First-principles data

At the HSE06+D3(BJ) level, SeO2 [P42/mbc] shows a theoretical bandgap of 5.19 eV.

According to r²SCANh, wolframite-type magnesium tungstate [P2/c] (-1% biaxial strain parallel to (001)) has a theoretical bandgap of 4.72 eV. As measured, unstrained MgWO4 (wolframite, monoclinic, P2/c) has a band gap of 4.06 eV.